{"compound": "Au3Mo4F32", "space_group": "P-1, #2", "method": "r²SCAN+U", "remark": "the magnetic order is undecided", "magnetisation [T]": 0.02, "lead of parallel spins over the best other order [meV per magnetic atom]": 0.0}
{"compound": "KNiRuO4", "space_group": "Pm, #6", "method": "r²SCAN+U", "magnetisation [T]": 0.12, "lead of parallel spins over the best other order [meV per magnetic atom]": -115}
{"compound": "LiMoO2", "space_group": "C2/m, #12", "method": "r²SCAN+U", "magnetisation [T]": 0.00, "lead of parallel spins over the best other order [meV per magnetic atom]": -597}
{"compound": "Ba2TiReO6", "space_group": "Fm-3m, #225", "method": "r²SCAN", "magnetisation [T]": 0.00}
{"compound": "TiNiSi-type MnCoGe", "experimental value": "saturation moment per atom 1.387 μB (polycrystal, 5 K, SQUID magnetometry)", "method": "r²SCAN", "magnetisation [T]": 1.20, "size of the spin polarisation at Fermi level [%]": 85}
{"compound": "ureyite (NaCrSi2O6)", "method": "r²SCAN+U", "remark": "the magnetic order is undecided", "magnetisation [T]": 0.33, "lead of parallel spins over the best other order [meV per magnetic atom]": 0.3}
{"compound": "MnOs2O6", "space_group": "C2/m, #12", "method": "r²SCAN+U", "remark": "the magnetic order is undecided", "magnetisation [T]": 0.00}
{"compound": "Na2CuFeF6", "space_group": "Fm-3m, #225", "method": "r²SCAN+U", "magnetisation [T]": 0.00, "lead of parallel spins over the best other order [meV per magnetic atom]": -11}